DFT results

Task: estimate the PBE+U result for the potassium zinc chromium fluoride KZnCrF6 (Imma, orthorhombic).
Answer: maximum spin magnetic moment on a single atom 2.910 Bohr magnetons

Task: estimate the GFN1-xTB (tight binding) result for the gallium aluminum arsenide Ga2AlAs3 (I-4m2, tetragonal).
Answer: atomic volume 23.2 Å³/atom

Task: estimate the r²SCAN+D3(BJ) result for an isolated sheet of Ga4SeS5.
Answer: EA 3.64 eV

Task: estimate the PET-OMat-S (machine-learned potential) result for indium mononitride (InN).
Answer: atomic volume 16.1 Å³/atom
Experimentally, it has a volume of 15.39 Å³/atom (diffraction).

Q: What does DFT (LDA) give for the scandium niobium selenide ScNbSe4 (P-6m2, hexagonal) (+2.4% (0001) biaxial strain)?
A: The calculated energy band gap is 0.00 eV.

Q: What does PET-OMat-S (machine-learned potential) give for ScGa2PO7 (Cm, monoclinic) (-0.75% axial strain in the [010] direction)?
A: The atomic volume is 12.1 Å³/atom.

Task: estimate the DFT-PBEsol result for Y3AsSe3 (R3m).
Answer: D_calc 5.930 g cm⁻³, average nearest-neighbour interatomic distance 2.882 Å, lattice parameter a 9.840 Å, unit-cell parameter c 5.795 Å and mean distance d_avg of the 14 nearest atoms from the Y site 3.373 Å

Q: What does DFT-PBEsol give for baddeleyite-type titanium(IV) oxide (P2_1/c, monoclinic)?
A: The lattice parameter a is 4.787 Å, the lattice constant b is 4.872 Å, the unit-cell parameter c is 5.005 Å, the D_calc is 4.615 g cm⁻³, the average nearest-neighbour interatomic distance is 1.917 Å and the interaxial angle β in the conventional cell is 100.0 °.
Experiment gives it a density of 4.72 g/cm³ (akaogiite).

Task: estimate the MACE-MPA-0 (machine-learned potential) result for yttrium orthoniobate (YNbO4) (I-4m2, tetragonal).
Answer: lowest zone-centre optic mode frequency (negative when imaginary) -166.5 cm^-1

Task: estimate the SCAN result for IrCoPtSi6 (P3m1) (at 4.5 GPa).
Answer: electronic DOS in a window of about ±0.2 eV centered on the Fermi energy 0.224 states/eV per atom

Task: estimate the rVV10 result for WPtS2Se2 (C2/m).
Answer: formation energy -0.28 eV/atom

Q: What does PET-OMat-S (machine-learned potential) give for the Co-Pd-In-Bi compound Co3Pd3In2Bi2 (Pmm2, orthorhombic) (+1% (010) biaxial strain)?
A: The strain-induced change in total energy is 2.251 meV per atom and the avg. in-plane stress (+ = tension) is 1.894 GPa.

Task: estimate the WC result for Na3AlCSe (Ima2, orthorhombic) (+2% (001) biaxial strain).
Answer: hole eff. mass (directional harmonic avg.) 1.702 m_e

Q: What does DFT-PBE give for the lanthanum iron bismuth oxide La2FeBiO6 (R-3, rhombohedral) (remark: not the ground state; without LO-TO splitting)?
A: The maximum zone-center phonon frequency (no LO-TO splitting) is 527 cm^-1.

Q: What does DFT-PBEsol give for Nb2GeSn (P-6m2)?
A: The D_calc is 6.159 g cm⁻³, the average nearest-neighbour interatomic distance is 2.547 Å, the lattice parameter a is 4.311 Å, the unit-cell parameter c is 12.63 Å and the mean distance d_avg of the 4 nearest atoms from the Nb site is 2.587 Å.

Task: estimate the PBE+U result for the strontium manganese iron oxide Sr2MnFeO5 (Fmmm, orthorhombic).
Answer: lattice parameter a 7.782 Å, lattice constant b 7.887 Å and unit-cell parameter c 16.46 Å

Task: estimate the SevenNet-l3i5 (machine-learned potential) result for the hafnium tantalum nitride HfTaN2 (P-6m2, hexagonal).
Answer: atomic volume 11.2 Å³/atom

Task: estimate the DFT-PBEsol result for the Au-Pb compound Au2Pb (Fd-3m, cubic) (-0.8% (001) biaxial strain) (remark: doubtful: the k-mesh, or the interpolation on it, may be too coarse).
Answer: atomic volume 20.8 Å³/atom
In the lab, unstrained Au2Pb (Fd-3m) shows a volume of 20.75 Å³/atom (diffraction).

Q: What does PET-MAD-S 1.6 (machine-learned potential) give for the cesium rubidium hydride CsRbH2 (R-3m, rhombohedral)?
A: The lowest zone-centre optic mode frequency (negative when imaginary) is 51.46 cm^-1.

Task: estimate the PBE+D3(BJ) result for the tantalum tungsten selenide TaWSe4 (P-6m2, hexagonal) (+2% axial strain in the [11-20] direction).
Answer: atomic volume 20.9 Å³/atom

Task: estimate the PBE+U result for the strontium iridium manganese oxide Sr3Ir2MnO9 (P6_3mc, hexagonal).
Answer: magnetization M 0.00 μ_B/atom

Q: What does DFT-PBE give for Ca3Ni7B2 (R-3m)?
A: The formation energy is -0.34 eV/atom.

Q: What does SCAN give for lithium metaniobate (LiNbO3) (P4/mbm, tetragonal)?
A: The atomic volume is 11.6 Å³/atom.
Experiment gives LiNbO3 (R3c) a volume of 10.55 Å³/atom (diffraction).

Q: What does PET-OMat-S (machine-learned potential) give for CsEuGa4H4 (P2/m)?
A: The atomic volume is 18.5 Å³/atom.

Task: estimate the PBE+D3(BJ) result for Bi2Sb2P3I3 (Cm, monoclinic) (-1% (001) biaxial strain).
Answer: largest Bi–ligand distance in the first coordination shell 2.676 Å and out-of-plane strain normal to (001) 1.197 %

Task: estimate the DFT-PBE result for GdSn3 (P4/mmm).
Answer: magnetization M 0.00 μ_B/atom

Q: What does DFT (r2SCAN) give for the cadmium zinc oxide Cd3Zn4O7 (Imm2, orthorhombic)?
A: The lattice parameter a is 3.344 Å, the lattice constant b is 23.56 Å, the unit-cell parameter c is 4.850 Å, the D_calc is 6.178 g cm⁻³ and the average nearest-neighbour interatomic distance is 2.025 Å.

Task: estimate the BLYP result for the Au-Cu-In-Sn compound Au2CuIn3Sn6 (P3m1, trigonal) (remark: doubtful: it includes the strain energy of another functional's geometry).
Answer: formation energy 0.19 eV/atom

Task: estimate the optB88-vdW result for SnSi2Ge3 (P3m1).
Answer: electronic DOS in a window of about ±0.2 eV centered on the Fermi energy 0.030 states/eV per atom

Q: What does PET-OMat-S (machine-learned potential) give for the Mn-Fe-Pd compound MnFe3Pd4 (I4/mmm, tetragonal)?
A: The elastic constant C44 is 87.57 GPa, the Poisson's ratio from the Hill-averaged bulk and shear moduli is 0.321, the longitudinal wave speed c_L in a polycrystal is 4.905 km/s, the isotropic aggregate V_S is 2.517 km/s and the Debye temperature from elastic constants is 347.4 K.

Q: What does DFT (r2SCAN) give for 2H-copper indium oxide (P6_3/mmc, hexagonal)?
A: The calculated minimum direct energy gap is 1.207 eV.

Task: estimate the EAM (force field) result for the Co-Ni compound Co5Ni (P2/m, monoclinic) (-0.75% (001) biaxial strain).
Answer: atomic volume 11.4 Å³/atom